Calculated properties

| Compound | Symmetry | Case | Functional | Remark | Result | measured |
|---|---|---|---|---|---|---|
| YCu3P2 | P-3m1 | (11-20) surface, 5.9 Å film | HSE06 | - | ionisation energy 4.30 eV | - |
| Au2AgZn | P4/mmm | (110) surface, 8.3 Å film | BEEF-vdW | - | theoretical band gap 0.00 eV | - |
| ZrSe2 | R-3m | sheet, 4 layers | TASK | - | conduction band minimum below the vacuum level 4.93 eV | ZrSe2 (P-3m1): electron affinity = 5.02 eV ((001) face, photoemission threshold minus known band gap) |
| B4PAsSb2 | R3m | - | PET-MAD-S 1.6 (machine-learned potential) | - | volume per atom 15.3 Å³/atom | - |
| RbNbAsO5Cl | P4/nmm | (100) facet, film 13.4 angstroms in thickness | HSE06 | - | conduction band minimum below the vacuum level 3.64 eV | - |
| VNi2Al3 | P4/mmm | - | MACE-MPA-0 (machine-learned potential) | - | c44 113.6 GPa; polycrystalline Poisson's ratio ν (Hill average) 0.316; longitudinal sound speed in the polycrystalline material 6.492 km/s; shear sound speed (polycrystalline) 3.369 km/s; Θ_D (elastic) 480.9 K | - |
| Rh3Pt | I4/mmm | (100) facet, film 3.8 angstroms in thickness | vdW-DF-C09 | doubtful: it includes the strain energy of another functional's geometry | surface energy γ 3.01 J m⁻² | - |
| LaNiAl4Ge2 | R-3m | (10-10) facet, film 3.6 angstroms in thickness | PET-OMat-S (machine-learned potential) | - | surface energy γ 1.22 J m⁻² | - |
| Mn3Ir | Pm-3m | neutral Mn-on-Ir antisite, 32-atom cell, Mn-rich | MACE-MPA-0 (machine-learned potential) | - | formation energy -0.01 eV | - |
| Mg6Y6Rh2Ag2ZnAu | P-6 | - | PET-MAD-S 1.6 (machine-learned potential) | - | K_0 61 GPa | - |
| SrAg2Te2 | I4/mmm | (100) surface, 8.4 Å film | r2SCAN | - | conduction band minimum below the vacuum level 3.36 eV | - |
| HfSTe | - | 2D slab | HSE06 | - | conduction band minimum below the vacuum level 4.68 eV | - |
| SrPdAs | Cmcm | - | r2SCAN | - | volume per atom 23.7 Å³/atom | - |
| MgTa4Rh5 | P4/mmm | (110) surface, 8.2 Å film | r2SCAN+SOC | doubtful: it includes the strain energy of another functional's geometry | surface energy γ 2.44 J m⁻² | - |
| Ir2Co3Ag | P3m1 | (11-20) facet, film 6.6 angstroms in thickness | r2SCAN | - | magnetic moment 1.22 μB per atom | - |
| PtCu4 | - | (001) film, about 7 Å thick, with Co for the outermost Cu | PBEsol | - | mean nearest-neighbour distance 2.419 Å; thickness between the outermost atoms 5.508 Å; substituent–host nearest-neighbor distance in the film 2.472 Å | - |
| Ag3Te2 | P-42_1m | (101) facet, film 8.3 angstroms in thickness | BEEF-vdW | - | electron work function 5.41 eV | - |
| HfPdSi | Pnma | Hf_Pd^0 center, 24-atom cell, chemical potentials of the pure elements | PET-MAD-S 1.6 (machine-learned potential) | - | formation energy 1.70 eV | - |
| TaTi2O6 | P42/mnm | (001) surface, 4.5 Å film | HSE06 | - | theoretical band gap 2.06 eV | - |
| Hf2W2C3Si | P6_3/mmc | Nb_W center, Nb doping level: 25% | r2SCAN | - | cell length a 3.177 Å; c lattice constant 23.48 Å; mean distance between the dopant and its 6 nearest neighbours 2.253 Å; per-atom volume change ΔV/V_0 0.933 % | - |
| SrNiH6 | R-3m | (11-20) facet, film 11.6 angstroms in thickness | LDA | doubtful: it includes the strain energy of another functional's geometry | surface energy γ 0.73 J m⁻² | - |
| Zr2Ag3 | I4/mmm | (110) facet, film 9.5 angstroms in thickness | v2-sregTM | - | density of states N(E) averaged over approximately E_F ± 0.2 eV 0.785 states/eV per atom | - |
| MgIn4Ga4 | I4/mmm | - | LDA | - | density of states N(E) averaged over approximately E_F ± 0.4 eV 0.386 states/eV per atom | - |
| CsCl-type OsAl | - | - | LDA | - | volume per atom 13.1 Å³/atom | - |
| GeCu2O4 | C2/c | B_Ge center, substitution level 1/4 | r2SCAN | - | energy of substitution 0.51 eV | - |
| RbAg2FeV2O8 | P-3 | - | r2SCAN | not the ground state | cell length a 5.455 Å; c lattice constant 7.426 Å | a = 5.483, c = 7.383 Å (293 K, powder X-ray diffraction) |
| KTbS2 | R-3m | - | HISS | - | magnetic moment 1.50 μB per atom | - |
| SnGeSi6 | P3m1 | Ge_i^0 center, 32-atom cell, chemical potentials of the pure elements | SevenNet-0 (machine-learned potential) | - | formation energy 2.02 eV | - |
| V2Nb3Ta2C7 | R3m | Ge_C center (site 6 of 7), Ge doping level: 14.3% | HSE06 | - | density of states N(E) averaged over approximately E_F ± 0.4 eV 0.356 states/eV per atom | - |
| hexagonal LaH3O3 | - | v_O^0 center, calculated in a cell of 28 atoms | r2SCANh | - | theoretical largest energy gap near the Fermi level 4.718 eV; theoretical ε(lowest unoccupied) − ε(highest occupied) 4.718 eV | - |
| Mg2SbAs3 | Cmc21 | - | sX-LDA | - | median energy of optical transitions 3.405 eV | - |
| Ag3SbF12 | P-1 | v_Ag^0 center (2-fold site), calculated in a cell of 32 atoms | PBEsol | - | cell spin magnetic moment 1 μB; maximum site-projected spin moment 0.445 μB | - |